Computed values

1. As$_{2}$Ga$_{5}$P$_{2}$Sb in R3m: r²SCAN lowest optical phonon at the zone centre (negative if imaginary) 40.81 cm⁻¹
2. Al2GaInN4 in I-4, #82, -1.5% (001) biaxial strain: GGA-PBEsol (remark: without LO-TO splitting) highest zone-center phonon frequency 718 cm⁻¹
3. vanadium boride (VB) in Pnma: r2SCAN+rVV10 volume 9 Å³ per atom [experiment: VB (Cmcm): volume = 9.16 Å³/atom (295 K, diffraction)]
4. magnesium indium aluminum oxide (MgInAlO$_{4}$) in R3m: DFT-LDA (remark: doubtful: it includes the strain energy of another functional's geometry) formation energy -2.8 eV per atom